{"formula": "SrW2O6", "sg": "C2/m", "case": "(010) surface, 8.8 Å film", "xc": "r²SCAN+rVV10", "valence band maximum below the vacuum level [eV]": 6.2}
{"formula": "α-Na₂UO₄", "case": "substitutional Sr on the Na site, 1 of 8 replaced", "xc": "HSE06", "remark": "doubtful: it includes the strain energy of another functional's geometry", "energy of substitution [eV]": -1.5}
{"formula": "GaAl2BAs4", "sg": "R3m", "case": "neutral As-on-Al antisite (site 2 of 2), 32-atom cell", "xc": "r2SCAN", "remark": "doubtful", "cell spin magnetic moment [Bohr magnetons]": 0.222, "maximum atom-resolved spin moment [Bohr magnetons]": 0.052}
{"formula": "Y4HfN5", "sg": "I4/m", "case": "(110) surface, 21.3 Å film", "xc": "HSE12s", "vacuum work function [eV]": 1.9}
{"formula": "tetragonal Cr₃Mn₄", "sg": "No. 139", "xc": "MEAM (force field)", "remark": "without LO-TO splitting", "highest Γ-point phonon frequency [1/cm]": 241}
{"formula": "tetragonal Ge₂Si", "sg": "No. 141", "xc": "GFN1-xTB (tight binding)", "calculated widest DOS gap near the Fermi level E_F [eV]": 0.379, "calculated energy separation between the highest filled and lowest empty states [eV]": 0.379}
{"formula": "orthorhombic BaBi₂O₆(010) surface", "sg": "No. 70", "case": "6.1 Å thick film", "xc": "HSE06", "calculated E_g^dir [eV]": 2.866, "expt.": "bulk BaBi2O6 (P-31m): band gap = 2.6 eV (powder, 295 K, diffuse reflectance)"}
{"formula": "monoclinic ZrWMoS₆", "sg": "No. 8", "case": "ultrathin sheet, 2 ML", "xc": "HSE06+D3", "average nearest-neighbor distance ⟨d_NN⟩ [Å]": 2.410, "z_max − z_min of the atomic positions [Å]": 9.476, "mean layer spacing [Å]": 6.263}
{"formula": "orthorhombic GaAlNAs", "sg": "No. 17", "case": "neutral vacant As site, cell size N_atoms = 32", "xc": "r2SCAN", "average outward breathing displacement of the defect's nearest neighbours [Å]": -0.275, "largest displacement magnitude among host-lattice atoms [Å]": 0.545}
{"formula": "trigonal Ru₅Ir₃AgCu", "sg": "No. 156", "xc": "HSE06", "mean density of states in a window of roughly ±0.4 eV centred on E_F [states/eV per atom]": 0.671, "spin polarization P close to the Fermi level [%]": -1.23, "maximum atom-resolved spin moment [Bohr magnetons]": 1.492}
{"formula": "ScMnGe", "sg": "P-62m", "case": "(10-10) surface, 22.6 Å film", "xc": "PBEsol", "average nearest-neighbor distance ⟨d_NN⟩ [Å]": 2.557, "extent of the slab's atomic coordinates along the surface normal [Å]": 21.41, "minimum interatomic distance [Å]": 2.437}
{"formula": "orthorhombic InGaSSe(100) surface", "sg": "No. 31", "case": "3.9 Å thick film", "xc": "PBEsol", "surface formation energy [J m-2]": 0.2}
{"formula": "hexagonal Co₃Ni", "sg": "No. 194", "xc": "r2SCAN", "magnetic moment per atom [Bohr magnetons per atom]": 1.5}
{"formula": "trigonal TlGeVCl₆", "sg": "No. 149", "case": "neutral interstitial vanadium, 27-atom simulation cell, with respect to the elemental phases", "xc": "HSE06", "remark": "doubtful: it includes the strain energy of another functional's geometry", "defect formation energy [eV]": -2.1}
{"formula": "Hf3Ti2Sb3", "sg": "P63/mcm", "case": "neutral Sb-on-Ti antisite, 32-atom cell", "xc": "HISS", "mean density of states in a window of roughly ±0.4 eV centred on E_F [states/eV per atom]": 0.555}
{"formula": "ZrTi2Sn2S10", "sg": "C2/m", "xc": "rVV10", "lowest optical-branch frequency at the BZ center (negative for an imaginary mode) [1/cm]": 27.80}
{"formula": "orthorhombic Cu₂SnS₂Se(110) surface", "sg": "No. 36", "case": "17.3 Å thick film", "xc": "PBEsol", "electron affinity χ [eV]": 4.8}
{"formula": "hexagonal SrCu₂Sn", "sg": "No. 194", "xc": "rev-vdW-DF2", "remark": "without LO-TO splitting", "highest Γ-point phonon frequency [1/cm]": 184}
{"formula": "cubic LaY₃Po₄", "sg": "No. 221", "case": "substitutional Sb on the Po site (next to 2 La and 4 Y), 1 of 16 replaced", "xc": "BEEF-vdW", "mean density of states in a window of roughly ±0.4 eV centred on E_F [states/eV per atom]": 0.783}
{"formula": "trigonal In₂Ga₂PSb₃(112̄0) surface", "sg": "No. 156", "case": "6.5 Å thick film", "xc": "HISS+SOC", "calculated electronic band gap [eV]": 1.2}
{"formula": "tetragonal CaPtSiGe₂(100) surface", "sg": "No. 107", "case": "13.1 Å thick film", "xc": "HSE06", "mean density of states in a window of roughly ±0.2 eV centred on E_F [states/eV per atom]": 0.289}
{"formula": "SrCa2Mg2Ga2", "sg": "R-3m", "case": "(11-20) surface, 9.7 Å film", "xc": "r2SCAN", "surface formation energy [J m-2]": 0.8}
{"formula": "orthorhombic K₂PtSb₂(010) surface", "sg": "No. 63", "case": "14.5 Å thick film", "xc": "r2SCAN", "valence band maximum below the vacuum level [eV]": 2.5}
{"formula": "orthorhombic HfNb₅Pd₄Al₆", "sg": "No. 38", "xc": "HSE12s", "volume [Å³ per atom]": 17}